First-principles data

At the GGA-PBEsol level, HgCdBeSe3 in P3m1, No. 156 shows an atomic volume of 24.3 Å³ per atom. At the r²SCAN+D3(BJ) level, ZrHfS4 in C2/m, No. 12 shows an atomic volume of 22.4 Å³ per atom. At the PBE+D3(BJ) level, MoSnS4 in Pmmn, No. 59 shows an atomic volume of 19.9 Å³ per atom. According to PET-OMat-S (machine-learned potential), NaAg2In3S6 in C2/m has an atomic volume of 21.0 Å³ per atom. According to GGA-PBEsol, Al4Ni3 in C2/m, No. 12 has an atomic volume of 14.0 Å³ per atom. According to PET-OMAD-S (machine-learned potential), Si4SnGe3 in Pm, No. 6 has an atomic volume of 22.6 Å³ per atom. According to GGA-PBEsol, InGa2P3 in Imm2 has an atomic volume of 21.7 Å³ per atom. According to r²SCAN, RbAsF6 in R-3, No. 148 has an atomic volume of 14.8 Å³ per atom. At the GGA-PBE level, ZnTl2I4 in P21, No. 4 shows an atomic volume of 43.2 Å³ per atom. Experimentally, it has a volume of 38.66 Å³/atom (diffraction). At the PET-OMAD-S+D3(BJ) (machine-learned potential) level, Ga5P4As in R3m, No. 160 shows an atomic volume of 20.0 Å³ per atom. At the PET-MAD-S 1.6 (machine-learned potential) level, Zr6Hf2C3N5 in C2, No. 5 shows an atomic volume of 12.4 Å³ per atom. At the PET-OMat-S (machine-learned potential) level, beta-tin-type InSb in I-4m2 shows an atomic volume of 28.3 Å³ per atom. As measured, InSb (F-43m) has a volume of 33.85 Å³/atom (diffraction). According to PET-OMat-S (machine-learned potential), AuPTeI in Pmc21 has an atomic volume of 28.3 Å³ per atom. According to SevenNet-0 (machine-learned potential), CdMgGa4O8 in F-43m has an atomic volume of 11.4 Å³ per atom. At the SevenNet-0 (machine-learned potential) level, AgNiAl2 in P2/m, No. 10 shows an atomic volume of 14.9 Å³ per atom. According to r²SCAN, AlIn2N2As in Cm, No. 8 has an atomic volume of 17.5 Å³ per atom.